We ran PBEsol on tetragonal Ba₂CaCu₂Tl₂O₈ (I4/mmm) (under an applied pressure of 12 GPa) and found that its volume is 13 Å^3/atom. As measured, Ba2CaCu2Tl2O8 (I4/mmm) at ambient pressure has a volume of 14.52 Å³/atom (diffraction). We ran r2SCAN on orthorhombic TaCo (Pnma) and found that its θD^el is 341.5 K. When hexagonal Ti₂TaCu₆ (P6/mmm) is calculated with PET-MAD-S 1.6 (machine-learned potential), the B0 is 138 GPa. We ran HSE06 on Pb3Sn2SSe4 (R3m) (-4.5% biaxial strain in the (0001) plane, other dimensions held) and found that its theoretical VBM–CBM gap is 0.0 eV.